Calculated properties

monoclinic tantalum dioxide fluoride (TaO2F) (space group Cc) | HSE06 | theoretical minimum direct energy gap: 4.32 eV | theoretical SOC-corrected band gap: 4.20 eV | theoretical Eg^dir (with SOC): 4.20 eV [experiment: TaO2F (perovskite-type with empty A site, Pm-3m): band gap = 4.1 eV (powder, diffuse reflectance)]
monoclinic CaNiZn11 (space group C2/m) | r2SCAN | volume-normalised absorption cross-section of a small spherical particle in water over 400–700 nm: 12 μm²/μm³ | volume-normalised absorption cross-section of a small spherical particle in water over 700–1350 nm: 3.5 μm²/μm³
tetragonal CoMnTe2 (space group P-4m2) | r2SCAN+rVV10 | electron occupation of the 3d subshell per cobalt atom: 7.7 | EF-referenced center of mass of the occupied Co 3d partial DOS: -2.65 eV | electron occupation of the 3d subshell per manganese atom: 5.6 | EF-referenced center of mass of the occupied Mn 3d partial DOS: -3.16 eV | electron occupation of the 5s subshell per tellurium atom: 1.9 | EF-referenced center of mass of the occupied Te 5s partial DOS: -11.60 eV
cubic Na2SiH6 (space group Fm-3m) | r2SCAN | atomic volume: 9.8 A^3/atom